Q: What does r²SCAN and r²SCAN+rVV10 give for cubic MgCd3S4 (space group P-43m, #215)?
A: The electronic contribution to the dielectric constant is 4.95, the ε_ionic is 3.14, the refractive index is 2.22, the birefringence Δn is 0.000, the below-bandgap Fresnel reflectance is 0.144 and the electronic polarizability volume is 26.4 Å³ per formula unit.

Q: What does r²SCAN+rVV10 give for 2H-MoTe2 (space group P63/mmc, #194) (at T = 300 K)?
A: The lattice contribution to the thermal conductivity parallel to a is 26 W/(m K), the phonon thermal conductivity along b is 26 W/(m K) and the c-axis phonon thermal conductivity k_ph is 2.4 W/(m K).
In experiments on it, the thermal conductivity is 19 W/(m K) (single crystal, in the basal plane, 300 K, beam-offset TDTR) and the thermal conductivity is 2.5 W/(m K) (single crystal, along c, 300 K, TDTR).

Q: What does r²SCAN + SOC give for electrons in Rb2Pb(SeO4)2 (space group R-3m)?
A: The S (300 K, doping 1e+18 cm⁻³) is -502 μV K⁻¹, the S (300 K, doping 1e+19 cm⁻³) is -306 μV K⁻¹, the S (300 K, doping 1e+20 cm⁻³) is -132 μV K⁻¹ and the S (300 K, doping 1e+21 cm⁻³) is -39 μV K⁻¹.

Q: What does r²SCAN + SOC give for hole-type charge carriers in orthorhombic ScNbCo2Bi2 (space group Pmn21, #31) (remark: The undoped crystal's own electrons and holes change the coefficient by 10 μV/K or more up to 10¹⁹ per cm³ at 900 K, and the second set's often at heavier doping and lower temperature too. Those values hang on the gap, and on giving electrons and holes the same relaxation time. HSE06 gives these bands a gap of 1.01 eV)?
A: The S (300 K, doping 1e+18 cm⁻³) is 551 μV K⁻¹, the S (300 K, doping 1e+19 cm⁻³) is 353 μV K⁻¹, the S (300 K, doping 1e+20 cm⁻³) is 162 μV K⁻¹ and the S (300 K, doping 1e+21 cm⁻³) is 56 μV K⁻¹.